crystal & symmetry & case & method & remark & result & experimental value \\
\hline
hexagonal Ga$_{5}$C$_{3}$N & P6$_{3}$mc & fixed Al$_{5}$C$_{3}$N cell & r²SCAN & doubtful: the result may have an error that comes from the set-up or the analysis & mean distance from the Ga site to its first shell of neighbours 1.957 Å & - \\
trigonal InCdTiCl$_{6}$ & P312 & - & PBEsol+DMFT & - & largest lasting moment of a d shell in the paramagnet 0.990 μB; largest instantaneous moment of a d shell 1.397 μB & - \\
monoclinic In$_{5}$GaAs$_{2}$Sb$_{4}$ & Pm & +0.5% uniaxial strain parallel to [010] & GGA-PBEsol & - & volume 25 Å³/atom & - \\
TiHf2TaO8 & C222 & - & SOGGA11 & not the ground state & net magnetic moment 0.1 μB/atom & - \\
orthorhombic ZrS$_{5}$ & Cmcm & - & r2SCAN+D3(BJ) & doubtful & reflectance at 589 nm 31.66 %; extinction coefficient at 589 nm 1.337 & - \\
monoclinic C$_{8}$H$_{2}$I$_{4}$O$_{4}$ & C2/m & - & vdW-DF2 & - & hole mass (harmonic mean over directions) 1.487 m_e & - \\
monoclinic Fe$_{3}$CoMn$_{2}$ & C2/m & - & GGA-PBEsol & doubtful & density of states within about 0.2 eV of the Fermi level 1.266 states/eV per atom; spin polarisation near the Fermi level 0.87 %; largest spin moment on one atom 1.531 μB & - \\
orthorhombic Ti$_{3}$NbMn$_{4}$ & Fmmm & - & r2SCAN+rVV10 & - & density of states within about 0.4 eV of the Fermi level 1.056 states/eV per atom & - \\
orthorhombic CdMg$_{4}$SeTe$_{4}$ & Imm2 & - & HSE & - & formation energy -1.0 eV/atom & - \\
orthorhombic Pd$_{5}$Ag$_{2}$Cu$_{2}$Sn$_{3}$ & Imm2 & - & r²SCAN & - & density of states within about 0.4 eV of the Fermi level 0.362 states/eV per atom & - \\
beta′-CuZn & - & (111) biaxial strain, ε = +1.5% & r²SCAN & - & volume 13 Å³/atom & unstrained CuZn (Pm-3m): volume = 12.77 Å³/atom (diffraction) \\
triclinic ZrSeTe & P1 & - & PET-MAD-S 1.6 (machine-learned potential) & doubtful: it includes the strain energy of another functional's geometry & formation energy -1.3 eV/atom & - \\
tetragonal Ta$_{4}$AlGe & I422 & - & HSE & - & volume 17 Å³/atom & - \\
tetragonal Mn$_{3}$PtNi$_{4}$ & I4/mmm & - & SevenNet-0 (machine-learned potential) & doubtful: it relaxed to a cell whose proportions differ from the given one's by over 8%; without LO-TO splitting & highest zone-center phonon frequency 262 cm-1 & - \\
TiGeO4 & I-4 & - & HSE & - & density 2.384 g/cm³; lattice constant c 8.094 Å; mean distance from the Ti site to its 4 nearest neighbours 1.794 Å & - \\
trigonal RbLiRhF$_{6}$ & P312 & - & AM05 & without LO-TO splitting & highest zone-center phonon frequency 598 cm-1 & - \\
tetragonal Ga$_{5}$Al$_{2}$Sb$_{7}$ & I$\bar{4}$m2 & +2.4% axial strain along [001] at fixed cross-section & GGA-PBEsol & - & energy relative to the unstrained cell 3.912 meV/atom; uniaxial stress, positive in tension 1.891 GPa & - \\
monoclinic Ca$_{3}$La$_{6}$BC$_{2}$Sn$_{3}$ & C2/m & - & optB88-vdW & - & density of states within about 0.4 eV of the Fermi level 0.488 states/eV per atom & - \\
monoclinic LuNbSe$_{4}$ & C2/c & (001) biaxial strain, ε = +0.5% & HSE & - & calculated smallest direct gap 0.726 eV & - \\
CsO2Cl & Cmcm & +3% biaxial strain in the (100) plane & PET-OMat-S (machine-learned potential) & - & volume 26 Å³/atom & - \\
trigonal W$_{2}$Pt$_{2}$Se$_{5}$Te$_{3}$ & P3m1 & - & rVV10 & - & density 8.777 g/cm³; mean distance to the nearest neighbour 2.645 Å; lattice constant a 3.723 Å; lattice constant c 24.20 Å; mean distance from the W site to its 6 nearest neighbours 2.713 Å & - \\
Ta3NbN4 & Imm2 & +1% biaxial strain in the (010) plane & GGA-PBEsol & - & calculated band gap 0.0 eV & - \\
hexagonal SrIr$_{3}$Zn$_{2}$ & P6/mmm & - & SevenNet-0 (machine-learned potential) & without LO-TO splitting & highest zone-center phonon frequency 196 cm-1 & - \\
monoclinic GdSbO$_{4}$ & P2/c & - & r²SCAN & doubtful & hole mass (harmonic mean over directions) 1.746 m_e & - \\